Calculated properties

hcp W | LAK | volume per atom 16.6 A^3/atom; vs observed: W (Im-3m): volume 15.85 Å³/atom (diffraction)
BiAsS3, ultrathin sheet, on the lattice of BiSbS3 | PBEsol | avg. NN distance r_NN 2.481 Å | separation of the outermost nuclei along the surface normal 5.704 Å | average of the 3 shortest interatomic distances from the As site 2.402 Å
3C-SiC (space group F-43m), -0.5% uniaxial strain along [001] | PET-OMAD-S (machine-learned potential) | E_strain 0.228 meV per atom | uniaxial stress (tension positive) -1.447 GPa
In4AlGaSe3S3 (space group Cm), +2% biaxial strain in the (001) plane, other dimensions held | PBE+D3(BJ) | hole effective mass m_h* harmonically averaged over directions 0.427 m₀ | E_strain 6.902 meV per atom | average in-plane normal stress (+ tensile, − compressive) 2.296 GPa
W3S5Se (space group Cm), +1% biaxial strain in the (001) plane | GFN1-xTB (tight binding) | E_strain 2.485 meV per atom | average in-plane normal stress (+ tensile, − compressive) 2.271 GPa
InGe2SbS5, ultrathin sheet | PBE (remark: doubtful) | electron affinity χ 5.38 eV
layered hexagonal ScN | r2SCAN | volume per atom 13.5 A^3/atom; vs observed: ScN (Fm-3m): volume 11.46 Å³/atom (diffraction)
CoCu (space group P-6m2) | CHGNet 0.3.0 (machine-learned potential) | volume per atom 11.4 A^3/atom
hcp Ni (space group P63/mmc) | r²SCAN+rVV10 | calculated bandgap 0.00 eV; vs observed: Ni (Fm-3m): band gap 0 eV (a metal, no gap)
AgCoAl (space group R3m) | SevenNet-l3i5 (machine-learned potential) | wavenumber of the lowest-lying optical phonon at the Brillouin zone centre (negative if imaginary) 73.52 cm⁻¹
Hg2Cd2S3Se (space group P3m1) | PBE+D3 (remark: doubtful: the gap is so narrow that the bands may be crossed or inverted) | calculated bandgap 0.04 eV
rock salt AlN | r2SCAN | Hill-averaged shear modulus G_H 243.5 GPa | Hill-averaged Young's modulus 565.5 GPa | single-crystal elastic constant C11 475.1 GPa | single-crystal elastic constant C12 179.7 GPa | single-crystal elastic constant C44 340.5 GPa; vs observed: AlN (P63mc): shear modulus 135 GPa (isotropic average of measured elastic constants); AlN (phase not stated): Young's modulus 320 GPa (298 K, sintered engineering ceramic, bending)
HfSiO4 (space group F-43m), -2.4% biaxial strain in the (001) plane | HSE06@PBE | calculated bandgap 6.32 eV; vs observed: unstrained HfSiO4 (amorphous): band gap 6.0 eV
HfZrO4 (space group I-4m2) | r²SCAN+D3(BJ)-ATM | volume per atom 14.1 A^3/atom
Au5AgSn6 (space group P-3m1) | r2SCAN | N(E) within ~0.4 eV of E_F 0.328 states/eV per atom
SnSi2O6 (space group C222), at 3 GPa | PBEsol (remark: doubtful) | hole effective mass m_h* harmonically averaged over directions 1.764 m₀